Computed values

## CsLiCu2Br4 (I222), +1% uniaxial strain along [100]
GGA-PBEsol results
remark: without LO-TO splitting
highest-frequency Γ mode without LO–TO splitting: 311 cm-1

## ScPtPdIn (F-43m)
r²SCAN results
wavenumber of the lowest-lying optical phonon at the Brillouin zone centre (negative if imaginary): 81.00 cm-1

## CaYAsS (R3m)
r²SCAN results
CBM effective mass: 0.31 m₀

## PbCd2SeTe2 (P3m1)
vdW-DF2 results
ΔEf: -0.4 eV per atom

## TiNiB4 (Cmmm)
HSE06 results
electronic density of states near the Fermi level (within about 0.4 eV): 0.203 states/eV per atom

## ZrTiZn (P4/nmm), in the ZrTiCu lattice
GGA-PBEsol results
product of resistivity and electron mean free path along the c direction: 18.55 10⁻¹⁶ Ω m²

## ordered In0.5Al0.5P0.25As0.75 (R3m)
GGA-PBEsol results
volume: 25 Å³ per atom

## MoInO4 (I41md)
LDA results
magnetic moment per atom: 0.0 μB/atom

## CaAsN (P21/m)
GGA-PBEsol results
volume: 18 Å³ per atom

## FrLuO2 (P63/mmc)
LDA results
hole effective mass (harmonic mean over directions): 0.778 m₀

## TaIrPdNi (I-4m2)
optB86b-vdW results
ΔEf: -0.4 eV per atom

## perovskite potassium magnesium trifluoride
PET-OMAD-S (machine-learned potential) results
volume: 13 Å³ per atom
experiment: volume = 12.67 Å³/atom (diffraction)